When GaAlO3 (alloy, R-3c) is measured, the band gap is 6.45 eV (film, XPS energy-loss onset). N substituting for O (next to 3 Ga) in GaAlO3 (Cm) (16.7% N) was studied in PBEsol, where its theoretical largest Eg near the Fermi energy equals 2.266 eV and its theoretical E_LUMO − E_HOMO equals 0.000 eV.
As substituting for Ge (site 4 of 6) in Ge3Si (P3m1) (4.17% As) was studied in PBEsol, where its a equals 3.964 Å, its length of lattice vector c equals 12.99 Å, its mean distance between the dopant and its 4 nearest neighbours equals 2.503 Å and its relative change in volume per atom equals 0.610 %.
Within PBEsol, a substitutional Pb impurity at the Al site (PbAl) (site 1 of 4) in ordered Ga0.125Al0.875N (Cmmm) (on 1 of 14 sublattice sites) is found to have a substitutional energy of 8.77 eV.
The (010) surface of Ta2O5 (Pmmn) (13.0 Å film) was studied in PBEsol, where its mean distance to the closest neighbouring atom equals 1.920 Å, its distance between the top and bottom atomic planes of the slab equals 10.97 Å and its closest atom–atom distance equals 1.872 Å.
Within PBE0, In3P2As (100) (Imm2) (6.3 Å slab) is found to have a theoretical energy gap of 1.90 eV.
When Mg0.5Zn0.5O (alloy, P63mc) is measured, the band gap is 4.5 eV (film). Within PBE, a neutral Mg vacancy (VMg) (site 3 of 4) in ordered Mg0.5Zn0.5O (Cm) (32-atom supercell) is found to have a theoretical largest Eg near the Fermi energy of 1.674 eV and a theoretical E_LUMO − E_HOMO of 0.000 eV.
Within r2SCAN, the (111) surface of K (Im-3m) (12.0 Å film) (remark: doubtful) is found to have a D(E) averaged from about 0.2 eV below to about 0.2 eV above EF of 0.838 states/eV per atom.
Within rev-vdW-DF2, a sheet of HfZrSeS5 (Pm) (2 layers) (remark: doubtful) is found to have an EA of 5.08 eV.
B2 RuTi (110) (6.5 Å slab) was studied in PBE, where its mean distance to the closest neighbouring atom equals 2.617 Å, its distance between the top and bottom atomic planes of the slab equals 4.331 Å and its closest atom–atom distance equals 2.577 Å.
Within r2SCAN+rVV10, a substitutional Ga impurity at the Sn site (GaSn) in SnPtS3Se (Pm) (on 1 of 4 sublattice sites) is found to have a theoretical largest Eg near the Fermi energy of 0.414 eV and a theoretical E_LUMO − E_HOMO of 0.000 eV.
Within GLLB-SC, a two-dimensional structure of TiSn2S6 (C2/m) (number of layers: 2) is found to have a harmonic average of the effective mass of holes over crystal directions of 0.375 m₀.
NaSbTe2 (11-20) (P3m1) (13.0 Å slab) was studied in PET-OMAD-S (machine-learned potential) (remark: doubtful: the cells may differ in a second way, such as a distortion that only some of them made, so their differences needn't come from the stated change), where its γ_surf equals 0.08 J/m^2.
A substitutional Ni impurity at the Ru site (NiRu) (next to 1 Pt and 11 Ru) in Ru5Pt (Pmmn) (10% Ni doping) was studied in r2SCAN, where its a equals 2.719 Å, its unit cell dimension b equals 12.85 Å, its length of lattice vector c equals 4.683 Å, its mean distance between the dopant and its 12 nearest neighbours equals 2.663 Å and its relative change in volume per atom equals -1.393 %.
Within LDA, a two-dimensional structure of HfSeTe (P3m1) (number of layers: 2) is found to have a D(E) averaged from about 0.2 eV below to about 0.2 eV above EF of 0.234 states/eV per atom.
Within PBE, the (010) surface of SrCaSi (Pnma) (9.8 Å film) (remark: doubtful: it includes the strain energy of another functional's geometry) is found to have a γ_surf of 0.83 J/m^2.
NiSi (100) (Pmmn) (13.3 Å slab) was studied in PBEsol, where its D(E) averaged from about 0.2 eV below to about 0.2 eV above EF equals 0.311 states/eV per atom.